## Ba2NiHg (R3m)
PET-OMat-S (machine-learned potential) results
lowest Γ-point phonon frequency excluding acoustic modes (imaginary reported as negative): 49.78 cm-1

## Mo2WSe2Te4 (P-6m2, No. 187)
AK13 results
calculated minimum vertical band gap: 0.479 eV

## ZnAuAgSiTe4 (I-4, No. 82)
PBEsol results
G_VRH: 17.27 GPa
VRH-averaged elastic modulus E: 46.77 GPa
maximum zone-centre vibrational frequency of the computational cell: 330.1 cm-1
mixing enthalpy with respect to I-42m Au2ZnSiTe4 and I-42m Ag2ZnSiTe4: 1.064 meV atom⁻¹
Poisson's ratio (Voigt–Reuss–Hill average): 0.354
isotropic aggregate V_P: 3.420 km/s

## Pt5PdTa4 (Amm2, No. 38)
LDA results
remark: doubtful: it includes the strain energy of another functional's geometry
mixing enthalpy with respect to I4/mmm Ta2Pd3 and I4/mmm Ta2Pt3: -15.62 meV atom⁻¹

## Y3SiC (Pm-3m, No. 221)
HSE06 results
lowest Γ-point phonon frequency excluding acoustic modes (imaginary reported as negative): 122.7 cm-1

## Pd5Ta (Cmmm, No. 65)
r2SCAN results
volume per atom: 15 Å³/atom

## Pt2YMg2 (I4/mmm, No. 139)
HSE06 results
heat of formation: -1.0 eV atom⁻¹

## Ca4SrO5 (C2/m, No. 12), -0.8% biaxial strain in the (001) plane
PBEsol results
calculated minimum vertical band gap: 3.675 eV

## rhombohedral ZnIn2S4 (R3m), +1.5% biaxial strain in the (0001) plane
HSE06+D3 results
calculated minimum vertical band gap: 1.222 eV
experiment: unstrained ZnIn2S4 (R3m): band gap 2.86 eV (single crystal, optical absorption at room temperature)

## Sn4Si3C (P3m1, No. 156), +2.25% biaxial strain in the (0001) plane
GFN1-xTB (tight binding) results
volume per atom: 24 Å³/atom

## ScNaO2 (I4_1/amd, No. 141)
r2SCAN results
theoretical density: 3.667 g/cm^3
average nearest-neighbor distance: 2.125 angstrom
a-axis lattice constant: 4.400 angstrom
cell length c: 9.351 angstrom
⟨d_NN⟩ (Sc site, 6-fold coordination): 2.174 angstrom

## Cu2Pd (Fd-3m, No. 227)
HSE06 results
heat of formation: -0.1 eV atom⁻¹